First-principles data

* SrTeS3 (Pna21): r2SCAN+rVV10, without spin-orbit coupling, over all directions electron effective mass m* 0.67 m_0
* Pb16Zr15WO48 (#1): r2SCAN meta-GGA atomic volume 14.4 Å3/atom
* Nb2Ge (#140): r2SCAN meta-GGA density 8.40 g/cm3, decomposition energy (negative if stable) 85 meV atom⁻¹, cohesive energy 6.01 eV/atom, DOS at the Fermi level 0.62 per eV per atom
* ScMoO4 (#2): PBE0 calculated E_gap 2.77 eV
* rocksalt magnesium monosulfide: AFQMC on the volume (with the RPA's size correction and r2SCAN's curve) V0 (AFQMC) 17.39 Å3/atom, bulk modulus from auxiliary-field quantum Monte Carlo 83 GPa [experiment: volume = 17.61 Å³/atom (diffraction), bulk modulus = 78.9 GPa (powder, high-pressure equation of state)]
* SiTe (Cmc21): G0W0@r2SCAN calculated Eg^QP (G₀W₀) 1.18 eV [experiment: SiTe (amorphous): optical gap = 1.24 eV (mobility edge to mobility edge transition, pump-probe reflectivity)]
* GaAs (gallium monoarsenide): G0W0@r2SCAN calculated Eg^QP (G₀W₀) 1.55 eV [experiment: band gap = 1.42 eV (cubic, direct)]
* Cu4TiS4 (I-42m): r2SCANh calculated direct band gap 2.57 eV, density 4.60 g/cm3, decomposition energy (negative if stable) -60 meV atom⁻¹
* ordered Sn0.5Ge0.5O2 (#14): r2SCAN meta-GGA atomic volume 10.6 Å3/atom
* UAs2 (uranium diarsenide) (#129): r2SCAN+rVV10 compression modulus 92 GPa [experiment: bulk modulus = 101 GPa (tetragonal anti-Cu2Sb type, powder, energy-dispersive X-ray diffraction under pressure)]
* LiMg2Zn (#225): r2SCAN meta-GGA magnetization M 0.00 Bohr magnetons per atom
* pyrochlore yttrium dititanate: r2SCAN meta-GGA density 4.98 g/cm3, decomposition energy (negative if stable) 8 meV atom⁻¹, cohesive energy 7.04 eV/atom [experiment: density = 5030 kg/m³, or 5.03 g/cm³]
* AgSn2Te3 (Immm), (103) surface: the study of adsorption in HSE06 (starting from r2SCAN+rVV10's structures) ΔE_ads(CO) at the HSE06 level -0.01 eV
* B2 HfCo (Pm-3m), (221) surface: r2SCAN meta-GGA surface energy 2.49 J/m²
* Zr5AuSb3 (#193): r2SCAN meta-GGA compression modulus 124 GPa
* orthorhombic ZnGeN2 (Pna21), interstitial Cu: the study of a defect (r2SCAN, against HSE06's band edges) defect formation energy E_f (EF at midgap, most favorable chemical potentials) 3.81 eV, E_f(Cu_i) at EF = E_VBM + Eg/2 with μ_Cu at its elemental value 3.43 eV
* Ga2Te3 (gallium sesquitelluride) (#44): r2SCAN+rVV10 shear modulus G 19 GPa, E-modulus 47 GPa
* LiRu2O6 (#136): r2SCAN meta-GGA atomic volume 10.4 Å3/atom
* Rb2Ba6Sb5HO (#140): r2SCAN+rVV10 shear modulus G 17 GPa, E-modulus 42 GPa
* Cs3Tb2Br9 (#167): r2SCAN+rVV10 (remark: 4f moments left out) magnetization M 0.00 Bohr magnetons per atom
* monoclinic lithium boronitride: r2SCAN meta-GGA separation between the self-trapped electron level and the bottom of the conduction band 1.99 eV, stabilization energy due to electron self-trapping 0.42 eV, self-trapping energy of a metal- or metalloid-centered electron polaron 0.42 eV
* Tb2Pd5Ge2 (113) (#123): r2SCAN meta-GGA workfunction 4.19 eV
* Li3Ni5O10 (#1): r2SCAN+U+rVV10 magnetization M 0.00 Bohr magnetons per atom
* calcium ferrite-type magnesium aluminium oxide, neutral V_O: r2SCAN meta-GGA M_tot(with vacancy) − M_tot(pristine) 0.00 μ_B
* Mg7In8ReF40 (#2): r2SCAN meta-GGA (remark: the magnetic order is undecided) magnetization M 0.04 Bohr magnetons per atom
* Na4TiO4 (sodium orthotitanate) (#2), (011) surface plane: r2SCAN meta-GGA adsorption energy of intact H2 (r²SCAN) -0.14 eV
* MnTaNbO6 (001) (#18): r2SCAN meta-GGA surface energy 1.06 J/m²
* FeTh3Br3 (P21/m): r2SCAN+rVV10 density 7.92 g/cm3, cohesive energy 5.10 eV/atom
* Ba12La8ZrTi7Nb8O60 (#156): r2SCAN meta-GGA heat of formation -3.39 eV/atom
* Lu2ZrO5 (11-2) (#15): r2SCAN meta-GGA ionization potential 6.48 eV
* HfAsTe (011) (#71): r2SCAN meta-GGA surface energy 0.33 J/m²
* Ca2NbO4 (#55): r2SCAN meta-GGA maximum local moment m_max 0.41 μ_B, net magnetization 0.00 T, energy gain of the FM state over the most stable alternative spin configuration -30 meV per magnetic atom